DFT results

## TiAu2 (I4/mmm, No. 139)
DFT-PBEsol results
volume: 16 Å³ per atom
experiment: volume 16.74 Å³/atom (diffraction)

## CsRbAgSbCl6 (F-43m, No. 216)
DFT-PBEsol results
volume: 29 Å³ per atom

## HfTiS2Se2 (Pm)
rev-vdW-DF2 results
volume: 22 Å³ per atom

## TiV3O8 (Immm, No. 71)
DFT-PBE results
volume: 10 Å³ per atom

## BaSrRh4Ge4 (C2/m, No. 12)
DFT-PBEsol results
volume: 19 Å³ per atom

## Ge4S2TeSe (Pm, No. 6)
rVV10 results
volume: 25 Å³ per atom

## CdSnTe3 (R3m)
PET-OMat-S (machine-learned potential) results
volume: 31 Å³ per atom

## HfSnS4 (I-4m2, No. 119)
DFT-PBEsol results
volume: 26 Å³ per atom

## PdSeS (Pca21, No. 29)
PET-MAD-S 1.6 (machine-learned potential) results
remark: doubtful: it relaxed to a cell whose proportions differ from the given one's by over 8%
volume: 22 Å³ per atom

## Ga2SeS (Pmn21, No. 31)
DFT-PBEsol results
volume: 24 Å³ per atom

## RbLaO2 (R-3m, No. 166)
DFT-PBE results
volume: 20 Å³ per atom
experiment: volume 19.82 Å³/atom (diffraction)

## NbMoS4 (C2/m)
PBE+D3(BJ) results
volume: 18 Å³ per atom

## Au4As5P (Cm, No. 8)
DFT-PBEsol results
volume: 21 Å³ per atom

## Ge2Bi2Te5 (Cm)
PET-MAD-S 1.6 (machine-learned potential) results
volume: 33 Å³ per atom

## KNaMn2Fe2As4 (Cmm2, No. 35)
DFT-PBEsol results
volume: 18 Å³ per atom

## Sn3Si5 (P-43m, No. 215)
WC results
volume: 25 Å³ per atom